Calculated properties

formula	space group	case	functional	remark	result	measured
Hf2NbTe6	P-31m	P-31m order with 67% unlike pairs	LDA	-	theoretical band gap 0.0 eV	-
Ba3Ti2O7	Imm2	-	rigid-ion Morse (force field)	doubtful	volume 14 Å³ per atom	-
InGaMgO$_{4}$ (indium gallium magnesium oxide)	R3m	-	GGA-PBEsol	-	formation energy -2.1 eV per atom	-
rock-salt PbTe	Fm-3m	-	r²SCAN	-	theoretical band gap 1.1 eV	band gap 0.19 eV (rock salt, 4 K, earlier experiment)
TlSbTe$_{2}$	R-3m	at 1.5 GPa	r²SCAN	-	volume 33 Å³ per atom	TlSbTe2 (R-3m) at ambient pressure: volume 32.93 Å³/atom (diffraction)
super-tetragonal BiFeO$_{3}$	-	+2.4% uniaxial strain along [110]	PBEsol+SOC	-	largest spin moment on one atom 3.678 μB; largest orbital moment on one atom, in size 0.023 μB	unstrained BiFeO3 (rhombohedrally distorted perovskite, R3c): ordered moment 4.11 μB (single crystal, for Fe)
Gd-Co-Zn compound Gd$_{3}$Co$_{2}$Zn	P4/mmm	-	GGA-PBEsol	doubtful	lowest optical phonon at the zone centre (negative if imaginary) 43.64 cm⁻¹	-
W$_{6}$Mo$_{3}$Cr$_{3}$C$_{7}$N$_{5}$	P1	-0.5% biaxial strain in the (001) plane	r²SCAN+SOC	-	density of states within about 0.4 eV of the Fermi level 0.321 states/eV per atom	-